Computed values

r²SCAN+rVV10 run on AuSn5Se4 (space group I4/mmm) finished: ΔHf = -0.35 eV/atom
PBEsol run on SrLaNi8B2 (space group P6/mmm) finished: magnetization M = 0.00 μ_B/atom
r²SCAN+rVV10 run on Cu2MgIn2S5 (space group I-42d) finished: shear modulus = 25 GPa, tensile modulus = 67 GPa
r²SCAN+rVV10 run on RbKZnI4 (space group P21/m) finished: ΔHf = -1.28 eV/atom
r2SCAN run on NbCuSi2 (space group P4/nmm) finished: V/N = 13.9 Å³ per atom
r²SCAN+rVV10 run on Mg8Zn3SnTe12 (space group P1) finished: magnetization M = 0.00 μ_B/atom
r2SCAN run on Co3Os4 (space group R-3m), (10-14) surface plane finished: surface formation energy = 2.47 J/m^2
HSE06 run on zincospiroffite (Zn2Te3O8) finished: computed E_gap = 4.78 eV; vs experimental value: band gap 3.75 eV (single crystal, optical absorption)